First-principles data

| crystal | space group | system | experiment | theory | remark | result |
|---|---|---|---|---|---|---|
| Ge2 Hg1 Ni1 Y1 | I-4m2 | ε_biax = +2.25% in the (001) plane | - | MACE-MPA-0 (machine-learned potential) | - | energy relative to the unstrained cell 6.141 meV/atom; mean in-plane stress, positive in tension 2.164 GPa |
| ordered In0.5Al0.5P0.5As0.5 | Cm | - | - | PBEsol | without LO-TO splitting | top optical phonon 409 cm-1 |
| Y4GaSi3 | Cm | - | - | PBEsol | - | bulk modulus 90 GPa |
| Ir1 Ti1 Zn2 | F-43m | - | - | PBEsol | without LO-TO splitting | top optical phonon 257 cm-1 |
| B1 Ba1 S4 Y1 | C2/m | fixed BaBiBS4 cell | - | r2SCAN | - | lowest optical phonon at the zone centre (negative if imaginary) -76.88 cm⁻¹; mean electronic relative permittivity 4.856; long-wavelength refractive index (mean over directions) 2.204 |
| MgMoO4 | P21/c | - | MgMoO4 (C2/m): optical gap 4.97 eV (the energy at which the edge's Urbach tails converge, from 100 to 500 K, by optical absorption, on a single crystal) | HSE06 | - | calculated band gap 6.12 eV |
| O6 P2 Ra1 | P-31m | - | - | r²SCAN+D3(BJ) | - | lowest optical phonon at the zone centre (negative if imaginary) 90.79 cm⁻¹; mean electronic relative permittivity 3.120; long-wavelength refractive index (mean over directions) 1.766; birefringence (extraordinary less ordinary index) 0.010 |
| Al4 P4 S1 Zn1 | R3m | fixed ZnGa4P4S cell | - | GW (G0W0@r²SCAN) | - | calculated smallest direct gap 3.463 eV |
| ordered InAs0.8Sb0.2 | R3m | - | - | PBEsol | - | volume 29.4 Å³/atom |
| Ag2 Cs1 O8 P2 Sc1 | P-3m1 | - | - | r2SCAN | - | lowest optical phonon at the zone centre (negative if imaginary) -177.1 cm⁻¹ |
| K2TeBr6 (potassium hexabromotellurate(IV)) | I4/m | - | K2TeBr6 (Fm-3m): volume 34.47 Å³/atom (diffraction) | HSE06 | - | volume 35.7 Å³/atom |
| C3 Si2 | I-4m2 | - | - | r2SCAN | - | volume 9.4 Å³/atom |
| N1 O1 S2 | P-1 | external pressure of 8 GPa | - | PET-OMAD-S+D3(BJ) (machine-learned potential) | without LO-TO splitting | top optical phonon 1120 cm-1 |
| Cs2La2SSe3 | P3m1 | - | - | r2SCAN | - | calculated smallest direct gap 2.874 eV |
| Al2 Cd2 Se6 Zn1 | P1 | - | - | SevenNet-0 (machine-learned potential) | - | bulk modulus 28 GPa |
| Mo2 Ni6 Ru3 W1 | C2/m | ε_biax = -1.2% in the (001) plane | - | HSE06 | - | density of states within about 0.4 eV of the Fermi level 0.533 states/eV per atom; energy relative to the unstrained cell 6.470 meV/atom; mean in-plane stress, positive in tension -7.178 GPa |
| Al2 La2 O2 S1 Se3 | Pmc2_1 | - | - | SevenNet-0 (machine-learned potential) | - | bulk modulus 63 GPa |
| wurtzite gallium mononitride | - | - | thermal conductivity 210 W/(m K) (hexagonal), thermal conductivity 2 W/(cm K), or 200 W/(m K) (single crystal, 1e+18 carriers per cm³, in the basal plane, 298 K, n-type, laser flash), thermal conductivity 2 W/(cm K) (single crystal, 1e+18 carriers per cm³, along c, 298 K, n-type, laser flash) | r2SCAN | - | mean lattice thermal conductivity at 300 K 232.7 W/(m K); lattice thermal conductivity across the c axis at 300 K 231.0 W/(m K); lattice thermal conductivity along the c axis at 300 K 236.1 W/(m K); mean lattice thermal conductivity at 300 K with a single isotope of each element 320.2 W/(m K) |
| Cu1 Ge2 Mn1 Sc1 | I-4m2 | - | - | r2SCAN | - | energy of formation -0.43 eV/atom |
| Ag5 Sr1 | P6/mmm | - | - | HISS | - | lowest optical phonon at the zone centre (negative if imaginary) 48.24 cm⁻¹ |
| ordered K0.5Li0.5O | P6_3/mmc | - | - | AFQMC | - | cohesive energy 3.332 eV/atom |
| In3PS3 | Cm | - | - | PBEsol | - | volume 26.3 Å³/atom |
| CuGa3Bi2Te2 | P-4m2 | - | - | B1WC | doubtful: the run may have ended in a false, metastable or unconverged electronic or spin state | calculated band gap 0.43 eV |
| Al3 As1 P1 Sb1 | C222 | - | - | PET-OMat-S (machine-learned potential) | - | elastic Debye temperature 369.7 K |